First-principles data

Ta2W2GeSi7 (space group No. 8)
functional: DFT-PBE
density of electronic states g(E) within roughly 0.4 eV on either side of the Fermi level: 0.236 states/eV per atom

KNaTe (space group No. 62)
functional: DFT-PBEsol
mean atomic volume: 33 Å3/atom
experiment: volume 33.78 Å³/atom (diffraction)

Mg4SSe3 (space group No. 160), (11-20) surface plane, slab thickness = 10.3 Å
functional: DFT (LDA)
valence band maximum below the vacuum level: 6.4 eV

Mg2SnGeO6 (space group No. 146), silicon substitutional on germanium, 1/4 substitution
functional: MACE-MPA-0 (machine-learned potential)
substitutional energy: -2.6 eV